Within DFT-PBE, 4H-Ag [P63/mmc] (started as P63/mmc) is found to have a bulk modulus of 91 GPa. Measurements on Ag (fcc, Fm-3m) find a bulk modulus of 100.7 GPa. palladium was studied in DFT-PBE, where its bulk modulus equals 168 GPa. As measured, Pd (Fm-3m) has a bulk modulus of 193 GPa (fcc, 298 K, from elastic constants). Within PET-OMat-S+D3(BJ) (machine-learned potential), Mg$_{5}$S$_{3}$SeTe [Imm2, no. 44] is found to have a bulk modulus of 52 GPa. Within DFT-PBEsol, LiCdAuSn [F$\bar{4}$3m, no. 216] is found to have a bulk modulus of 73 GPa. ordered Mg$_{0.5}$Zn$_{0.5}$O [P3m1, no. 156] was studied in DFT (LDA), where its bulk modulus equals 143 GPa. Within SevenNet-l3i5 (machine-learned potential), CoPtSi$_{2}$ [Pmn2$_{1}$, no. 31] is found to have a bulk modulus of 166 GPa. LiPt$_{3}$ [Pm$\bar{3}$m, no. 221] was studied in MACE-MPA-0 (machine-learned potential), where its bulk modulus equals 172 GPa. HfZr$_{2}$TiN$_{4}$ [Imm2, no. 44] was studied in PET-MAD-S 1.6 (machine-learned potential), where its bulk modulus equals 236 GPa. LiPdCu [Imma, no. 74] was studied in DFT-PBEsol, where its bulk modulus equals 102 GPa. cubic PbTiO3 [Pm-3m] (started as Pm-3m) was studied in vdW-DF-C09, where its bulk modulus equals 194 GPa. Measurements on PbTiO3 (tetragonal perovskite, P4mm) find a bulk modulus of 85.7 GPa (X-ray diffraction). Sn$_{2}$GeSeTe$_{2}$ [P3m1, no. 156] was studied in DFT-PBEsol, where its bulk modulus equals 44 GPa. HfZr$_{2}$CN$_{2}$ [P3m1, no. 156] was studied in PET-OMAD-S (machine-learned potential), where its bulk modulus equals 234 GPa. GeSi2C3 [P3m1] (on the lattice of PbSi2C3) was studied in DFT-PBEsol, where its bulk modulus equals 104 GPa. Within DFT-PBEsol, zirconium germanate [I$\bar{4}$m2, no. 119] is found to have a bulk modulus of 180 GPa. As measured, ZrGeO4 (I41/a) has a bulk modulus of 238 GPa (high-pressure angle-dispersive powder X-ray diffraction). Within MACE-MPA-0 (machine-learned potential), RuMoSi$_{4}$ [Cmme, no. 67] is found to have a bulk modulus of 209 GPa. Zr$_{2}$PtZn [P4mm, no. 99] was studied in MACE-MPA-0 (machine-learned potential), where its bulk modulus equals 126 GPa. Within revPBE+D3(BJ), InTe [P63/mmc] is found to have a bulk modulus of 27 GPa. Measurements on InTe (I4/mcm) find a bulk modulus of 28.7 GPa (high-pressure diffraction). Within DFT (r2SCAN), Ti$_{2}$CrPt [Fm$\bar{3}$m, no. 225] is found to have a bulk modulus of 201 GPa. Hg$_{7}$SSe$_{6}$ [Imm2, no. 44] was studied in Stillinger-Weber (force field), where its bulk modulus equals 54 GPa. InBAsP [R3m] was studied in PET-MAD-S 1.6 (machine-learned potential), where its bulk modulus equals 75 GPa. Within DFT (r2SCAN), Li$_{3}$Ge [Fm$\bar{3}$m, no. 225] is found to have a bulk modulus of 35 GPa. Within PET-MAD-S 1.6+D3(BJ) (machine-learned potential), InGa$_{5}$S$_{6}$ [Cm, no. 8] is found to have a bulk modulus of 37 GPa. Within DFT-PBEsol, LuInGa$_{2}$O$_{6}$ [P$\bar{3}$m1, no. 164] (on the lattice of ScInGa2O6) is found to have a bulk modulus of 215 GPa. Within CHGNet 0.3.0 (machine-learned potential), Li$_{4}$RuCo$_{3}$O$_{8}$ [R$\bar{3}$m, no. 166] is found to have a bulk modulus of 103 GPa. Mg$_{5}$Zn$_{3}$S$_{7}$Se [P3m1, no. 156] was studied in PET-OMat-S (machine-learned potential), where its bulk modulus equals 58 GPa. CdSnSSe [Pmm2, no. 25] was studied in PET-OMAD-S (machine-learned potential), where its bulk modulus equals 52 GPa. IrNiSi [P6$_{3}$/mmc, no. 194] was studied in PET-OMat-S (machine-learned potential), where its bulk modulus equals 248 GPa. Within DFT (r2SCAN), α-iron is found to have a bulk modulus of 181 GPa. Experimentally, Fe (Im-3m) has a bulk modulus of 170 GPa (α). In$_{5}$Ga$_{3}$P$_{3}$Sb$_{5}$ [Pm, no. 6] was studied in PET-OMAD-S (machine-learned potential), where its bulk modulus equals 51 GPa. Within DFT-PBEsol, ScIn$_{2}$AlO$_{6}$ [R3, no. 146] is found to have a bulk modulus of 184 GPa. Within DFT-PBEsol, rock-salt silver chloride is found to have a bulk modulus of 58 GPa. As measured, it has a bulk modulus of 44 GPa. Within MACE-MPA-0 (machine-learned potential), zinc-blende beryllium selenide is found to have a bulk modulus of 86 GPa. In the lab, it shows a bulk modulus of 92.2 GPa (zinc blende (B3), powder, 300 K).